First-principles data

Task: estimate the PW91 result for TaPbSe2 (space group P-6m2).
Answer: density of states N(E) averaged over approximately E_F ± 0.2 eV 0.421 states/eV per atom and mean carrier speed at the Fermi energy 5.145 10⁵ m/s

Task: estimate the PBEsol result for rutile TaO2.
Answer: density of states N(E) averaged over approximately E_F ± 0.2 eV 0.409 states/eV per atom

Experimentally, Ag2O (Pn-3m) has a highest zone-centre phonon of 540 cm⁻¹ (powder, 300 K, far-infrared absorption).
Task: estimate the PET-OMAD-S (machine-learned potential) result for cubic Ag2O (space group Pn-3m) (remark: without LO-TO splitting).
Answer: highest-frequency Γ mode without LO–TO splitting 561 1/cm

Task: estimate the r²SCAN+rVV10 result for ThTi2O6 (space group C2/c) (under uniaxial strain of +1% in the [010] direction).
Answer: computed E_gap 3.69 eV

Q: What does PET-MAD-S 1.6 (machine-learned potential) give for TlGeI3 (space group Cmcm) (remark: without LO-TO splitting)?
A: The highest-frequency Γ mode without LO–TO splitting is 131 1/cm.

Q: What does PW91 give for Ag3Cu3Sn2 (space group Pm)?
A: The density of states N(E) averaged over approximately E_F ± 0.2 eV is 0.290 states/eV per atom.

Task: estimate the revPBE+D3(BJ) result for HgZnSTe (space group R3m) (at 2 gigapascals).
Answer: V/N 25.7 Å³ per atom

Q: What does CHGNet 0.3.0 (machine-learned potential) give for TiSiO4 (space group F-43m) (at 1.5 gigapascals)?
A: The V/N is 20.6 Å³ per atom.

Task: estimate the PBEsol result for Ni2Ge (space group P63/mmc) (at 6 gigapascals).
Answer: relative change in volume ΔV/V_0 -2.772 %

Task: estimate the r2SCAN result for YScO3 (space group I4/mcm).
Answer: V/N 12.3 Å³ per atom

Q: What does PBEsol give for MgZnSi2O6 (space group R3) (remark: without LO-TO splitting)?
A: The highest-frequency Γ mode without LO–TO splitting is 770 1/cm.

In the lab, unstrained KCl (NaCl structure, Fm-3m) shows a band gap of 8.5 eV (approximate value).
Task: estimate the GW (G0W0 from LDA) result for KCl (space group Fm-3m) (on the lattice of RbCl).
Answer: computed E_gap 7.64 eV

Q: What does r2SCAN give for TiSiN2O (space group P21)?
A: The V/N is 14.0 Å³ per atom.

Task: estimate the PET-MAD-S 1.6 (machine-learned potential) result for Ta3Nb3AsP5 (space group Cm).
Answer: V/N 16.1 Å³ per atom

Q: What does PBEsol give for ordered Ta0.5Nb0.5P (space group C2)?
A: The cell length a is 4.685 Å, the b-axis length is 11.29 Å, the cell length c is 9.371 Å, the volumetric mass density is 9.002 g/cm^3, the mean nearest-neighbour distance is 2.513 Å and the β (conventional cell) is 90.00 deg.

Task: estimate the PET-MAD-S 1.6 (machine-learned potential) result for ZrVSiGe (space group Pmm2).
Answer: V/N 16.3 Å³ per atom

Q: What does HSE06@PBE give for Li2Ca2AsSb (space group P4mm)?
A: The computed direct gap E_g,dir is 1.697 eV.

In experiments on RuSi (P213), the band gap is 0.31 eV (activated resistivity).
Q: What does r2SCAN give for FeSi-type RuSi (space group P213)?
A: The computed E_gap is 0.29 eV.

Q: What does HSE06@PBE give for PbGeSi2O8 (space group C2)?
A: The computed E_gap is 3.67 eV.

Q: What does HSE06 give for Al2NP (space group P3m1)?
A: The computed E_gap is 0.19 eV.

Q: What does r2SCAN give for SrZn2Ge2 (space group I4/mmm) (-1% uniaxial strain along [100])?
A: The V/N is 20.2 Å³ per atom.

Q: What does PBEsol give for LaYAl2O6 (space group R32) (-2.4% biaxial strain in the (0001) plane)?
A: The lowest Γ-point phonon frequency excluding acoustic modes (imaginary reported as negative) is -117.0 1/cm, the average ε_∞ is 4.528, the mean long-wavelength refractive index is 2.128 and the birefringence Δn (n_e − n_o) is -0.025.

Q: What does PBEsol give for PbZn4S5 (space group R3m) (on the lattice of PbZn4Se5)?
A: The mean nearest-neighbour distance is 2.464 Å and the average first-shell bond length around the S site is 2.440 Å.

Task: estimate the r2SCAN result for MgLaAlO4 (space group I4mm).
Answer: conduction-band effective mass 0.38 m_e

Q: What does PBEsol give for Mg4Zn4S5Se3 (space group R3m)?
A: The V/N is 22.0 Å³ per atom.

Q: What does PBE+U give for CuZnO2 (space group P-4m2)?
A: The net magnetization is 0.25 μB/atom.

In the lab, unstrained LiGaS2 (Pna21) shows a density of 2.94 g/cm³ (calculated X-ray density).
Task: estimate the PBEsol result for LiGaS2 (space group P21) (under uniaxial strain of +2.4% in the [100] direction).
Answer: cell length a 6.698 Å, b-axis length 6.171 Å, cell length c 7.927 Å, volumetric mass density 2.854 g/cm^3, mean nearest-neighbour distance 2.286 Å and shortest Ga nearest-neighbour distance 2.205 Å

Task: estimate the PBE result for MnCoPd3Ni3 (space group P-4m2) (+0.5% isotropic strain within the (001) plane).
Answer: density of states N(E) averaged over approximately E_F ± 0.2 eV 1.027 states/eV per atom, spin polarization near E_F -71.53 % and maximum site-projected spin moment 3.633 μB

Q: What does PBEsol give for Ba2ZrPbO6 (space group Fm-3m) (remark: doubtful)?
A: The directional harmonic mean hole mass ⟨1/m_h*⟩⁻¹ is 1.273 m_e.

Q: What does r²SCANh give for ZnCr2O4 (space group Fd-3m) (+2.4% (001) biaxial strain, out-of-plane dimension fixed) (remark: not the ground state)?
A: The net magnetization is 0.86 μB/atom.

Task: estimate the PET-OMat-S (machine-learned potential) result for ZrTiO4 (space group I41/a).
Answer: V/N 11.0 Å³ per atom

Task: estimate the SCAN result for AuCu5Sn4Bi2 (space group Cm) (-2.25% isotropic strain within the (001) plane).
Answer: density of states N(E) averaged over approximately E_F ± 0.4 eV 0.363 states/eV per atom